First-principles data

Within r2SCAN, B₁₃Re₂Ru₅ (P6̄m2) is found to have a mean atomic volume of 9 Å^3/atom. Sr2NiTeO6 (P21/c) was studied in r2SCAN, where its mean atomic volume equals 12 Å^3/atom. Experiment gives Sr2NiTeO6 (C2/m) a volume of 12.34 Å³/atom (diffraction). Within r2SCAN, AgCl₆Li₂Lu (C2) is found to have a mean atomic volume of 23 Å^3/atom. Within PBE, BaRh4B4 (P42/n) is found to have a mean atomic volume of 13 Å^3/atom. Within r2SCAN+U, Ba₂FeO₆U (Fm3̄m) is found to have a mean atomic volume of 15 Å^3/atom. Measurements on it find a volume of 14.61 Å³/atom (diffraction). MnO₃Si (Pnma) was studied in r2SCAN+U, where its mean atomic volume equals 9 Å^3/atom. Experiment gives MnO3Si (P-1) a volume of 11.50 Å³/atom (diffraction). B₂Cr₂Si (P6₃/mmc) was studied in r2SCAN, where its mean atomic volume equals 10 Å^3/atom. CaCs₂Sn₄ (Cmcm) was studied in PBE, where its mean atomic volume equals 48 Å^3/atom. Be₂EuSi₂Sr (P3̄m1) was studied in r2SCAN, where its mean atomic volume equals 21 Å^3/atom. Within r2SCAN+rVV10, CrCsI₃ (Pbcn) is found to have a mean atomic volume of 39 Å^3/atom. Within r2SCAN+U, LiCrSiO4 (Cmcm) is found to have a mean atomic volume of 9 Å^3/atom. CaNb2N2 (R-3m) was studied in r2SCAN, where its mean atomic volume equals 14 Å^3/atom. Within r2SCAN+rVV10, BaRaS₃SeSi (Pnma) is found to have a mean atomic volume of 28 Å^3/atom. Within PBEsol, CSbSm₃ (Pm3̄m) is found to have a mean atomic volume of 24 Å^3/atom. Within r2SCAN+rVV10, Mn₃NNi antiperovskite is found to have a mean atomic volume of 12 Å^3/atom. When it is measured, the volume is 11.74 Å³/atom (diffraction). O₃TiV (R3c) was studied in PBE, where its mean atomic volume equals 10 Å^3/atom. Within r2SCAN, ClPt₄SbTe₃ (R3̄m) is found to have a mean atomic volume of 28 Å^3/atom. Within r2SCAN+rVV10, Br₂Fr₂ORb₂ (Pbam) is found to have a mean atomic volume of 39 Å^3/atom. Within r2SCAN, RhBC3N3(CN) (Amm2) is found to have a mean atomic volume of 12 Å^3/atom. Within r2SCAN, Ga₅Os₃Sc₄ (Amm2) is found to have a mean atomic volume of 17 Å^3/atom. K3TaTe4 (I-43m) was studied in r2SCAN+rVV10, where its mean atomic volume equals 38 Å^3/atom. Within r2SCAN, Mg₃Rh (Cmcm) is found to have a mean atomic volume of 18 Å^3/atom. Experiment gives Mg3Rh (P63cm) a volume of 18.62 Å³/atom (diffraction). Within PBE, BaO₆Si₂Zn (I4/m) is found to have a mean atomic volume of 14 Å^3/atom. Within r2SCAN, CsF₅Hf (Pnma) is found to have a mean atomic volume of 19 Å^3/atom.